Mg3B7O13F (R3c); DFT (r2SCAN); electronic permittivity 2.57; ionic permittivity 3.44; refractive index 1.60; birefringence 0.025; reflectance below the gap 0.054; electronic polarisability 17.9 Å³ per formula unit
GeV2O6 (P-1); hybrid DFT (HSE06); electronic permittivity 5.14; refractive index 2.27; birefringence 0.562; reflectance below the gap 0.150; electronic polarisability 12.9 Å³ per formula unit
MgZrO3 (R3c); DFT (r2SCAN); electronic permittivity 4.02; ionic permittivity 14.3; refractive index 2.00; birefringence 0.038; reflectance below the gap 0.112; electronic polarisability 6.88 Å³ per formula unit
Cs4Mg3F10 (Cmce); hybrid DFT (HSE06); electronic permittivity 2.14; refractive index 1.46; birefringence 0.009; reflectance below the gap 0.036; electronic polarisability 20.0 Å³ per formula unit
Sr2Ca2As2O (I4/mmm); r2SCAN and r2SCAN+rVV10; electronic permittivity 6.77; ionic permittivity 11.1; refractive index 2.60; birefringence 0.098; reflectance below the gap 0.198; electronic polarisability 26.7 Å³ per formula unit
BaLaInO4 (P21/c); hybrid DFT (HSE06); electronic permittivity 3.99; refractive index 2.00; birefringence 0.016; reflectance below the gap 0.111; electronic polarisability 13.6 Å³ per formula unit
CuC4N2H4Cl2 (C2/m); r2SCAN+rVV10 and HSE06; electronic permittivity 3.41; ionic permittivity 2.01; refractive index 1.85; birefringence 0.213; reflectance below the gap 0.088; electronic polarisability 15.5 Å³ per formula unit
Cs2LiFe(CN)6 (Fm-3m); r2SCAN and HSE06 (remark: has imaginary modes); electronic permittivity 2.57; refractive index 1.60; birefringence 0.000; reflectance below the gap 0.054; electronic polarisability 24.0 Å³ per formula unit; highest polar longitudinal frequency 2173 cm-1
Cu2Ga2TeS3 (C2); hybrid DFT (HSE06); electronic permittivity 7.29; refractive index 2.70; birefringence 0.019; reflectance below the gap 0.211; electronic polarisability 26.6 Å³ per formula unit
Bi2O2Se (C2/c); r2SCAN and r2SCAN+rVV10; electronic permittivity 10.2; ionic permittivity 46.3; refractive index 3.19; birefringence 0.512; reflectance below the gap 0.274; electronic polarisability 17.7 Å³ per formula unit [measured: Bi2O2Se (I4/mmm): electronic permittivity 13.3 (single crystal, in the basal plane, infrared reflectivity fit)]
Mg2MnMoO6 (P1); r2SCAN+U and HSE06; electronic permittivity 5.98; ionic permittivity 12.7; refractive index 2.45; birefringence 0.438; reflectance below the gap 0.176; electronic polarisability 15.7 Å³ per formula unit
MgBr2 (P-3m1); r2SCAN and r2SCAN+rVV10; electronic permittivity 3.22; ionic permittivity 2.71; refractive index 1.79; birefringence 0.082; reflectance below the gap 0.081; electronic polarisability 8.07 Å³ per formula unit
Mg2Ga2SeS4 (P-3m1); hybrid DFT (HSE06); electronic permittivity 5.29; refractive index 2.30; birefringence 0.062; reflectance below the gap 0.155; electronic polarisability 26.0 Å³ per formula unit
In4Sn3O12 (P1); DFT (r2SCAN); electronic permittivity 4.41; ionic permittivity 12.9; refractive index 2.10; birefringence 0.004; reflectance below the gap 0.126; electronic polarisability 29.4 Å³ per formula unit
chalcopyrite BeSiP2; hybrid DFT (HSE06); electronic permittivity 8.32; refractive index 2.88; birefringence 0.013; reflectance below the gap 0.235; electronic polarisability 11.3 Å³ per formula unit
InSiSe3 (P-31m); r2SCAN and r2SCAN+rVV10; electronic permittivity 7.68; ionic permittivity 5.50; refractive index 2.77; birefringence 0.548; reflectance below the gap 0.221; electronic polarisability 20.6 Å³ per formula unit
Pr3Si2S8Br (C2/c); DFT (r2SCAN); electronic permittivity 5.62; ionic permittivity 7.57; refractive index 2.37; birefringence 0.063; reflectance below the gap 0.165; electronic polarisability 48.7 Å³ per formula unit
Co2(TeO3)F2 (Pnma); hybrid DFT (HSE06); electronic permittivity 3.47; refractive index 1.86; birefringence 0.106; reflectance below the gap 0.091; electronic polarisability 10.9 Å³ per formula unit
AgAlTe2 (I-42d); r2SCAN and r2SCAN+rVV10; electronic permittivity 7.62; ionic permittivity 1.80; refractive index 2.76; birefringence 0.032; reflectance below the gap 0.219; electronic polarisability 19.9 Å³ per formula unit
δ-Al(OH)3; DFT (r2SCAN); electronic permittivity 2.70; ionic permittivity 3.78; refractive index 1.64; birefringence 0.023; reflectance below the gap 0.059; electronic polarisability 4.05 Å³ per formula unit [measured: Al(OH)3 (bayerite, P21/c): refractive index 1.583 (at 589 nm, single value); Al(OH)3 (gibbsite, P21/c): size of the birefringence 0.022 (at 589 nm)]
Cu2O (P21/m); hybrid DFT (HSE06); electronic permittivity 7.83; refractive index 2.80; birefringence 0.741; reflectance below the gap 0.224; electronic polarisability 6.21 Å³ per formula unit [measured: Cu2O (Pn-3m): electronic permittivity 6.46, refractive index 2.94 (at 632.8 nm)]
α-Fe2O3; hybrid DFT (HSE06); electronic permittivity 6.10; refractive index 2.47; birefringence 0.112; reflectance below the gap 0.179; electronic polarisability 7.62 Å³ per formula unit [measured: electronic permittivity 7 (single crystal, in the basal plane, infrared reflectivity), refractive index 2.9 (hematite), size of the birefringence 0.28 (hematite, at 589 nm, uniaxial negative)]
Ca2Ga2SiO6(OH)2 (I-42m); hybrid DFT (HSE06); electronic permittivity 2.77; refractive index 1.66; birefringence 0.001; reflectance below the gap 0.062; electronic polarisability 15.7 Å³ per formula unit
Si(PO4)(OH) (C2/c); hybrid DFT (HSE06); electronic permittivity 2.74; refractive index 1.66; birefringence 0.032; reflectance below the gap 0.061; electronic polarisability 6.19 Å³ per formula unit
Mg3MnO4 (I4/mmm); hybrid DFT (HSE06); electronic permittivity 3.40; refractive index 1.84; birefringence 0.027; reflectance below the gap 0.088; electronic polarisability 8.32 Å³ per formula unit
CuRuF5 (Imm2); hybrid DFT (HSE06); electronic permittivity 5.47; refractive index 2.34; birefringence 0.829; reflectance below the gap 0.161; electronic polarisability 13.8 Å³ per formula unit
SrMn2(PO4)2 (P-1); r2SCAN+U and HSE06; electronic permittivity 2.76; ionic permittivity 6.34; refractive index 1.66; birefringence 0.015; reflectance below the gap 0.062; electronic polarisability 15.2 Å³ per formula unit
MgGa2Se4 (R-3m); hybrid DFT (HSE06); electronic permittivity 6.12; refractive index 2.47; birefringence 0.087; reflectance below the gap 0.180; electronic polarisability 25.3 Å³ per formula unit [measured: MgGa2Se4 (I-4): size of the birefringence 0.048 (at 546 nm, polarizing microscope with Berek compensator)]
Fe2GeO5 (P-1); hybrid DFT (HSE06); electronic permittivity 4.49; refractive index 2.12; birefringence 0.105; reflectance below the gap 0.129; electronic polarisability 11.4 Å³ per formula unit
AlGeTe3 (P-31m); hybrid DFT (HSE06); electronic permittivity 9.92; refractive index 3.15; birefringence 0.922; reflectance below the gap 0.268; electronic polarisability 26.7 Å³ per formula unit
Zn3(BO3)2 (P-1); hybrid DFT (HSE06); electronic permittivity 2.84; refractive index 1.69; birefringence 0.090; reflectance below the gap 0.065; electronic polarisability 11.3 Å³ per formula unit [measured: Zn3(BO3)2 (phase not stated): refractive index 1.72 (at 589 nm, greatest principal value)]
H-LaBO3 (P21/m); DFT (r2SCAN); electronic permittivity 3.49; ionic permittivity 10.5; refractive index 1.87; birefringence 0.149; reflectance below the gap 0.091; electronic polarisability 6.96 Å³ per formula unit [measured: LaBO3 (Pnma): refractive index 1.856 (at 589 nm, middle principal value)]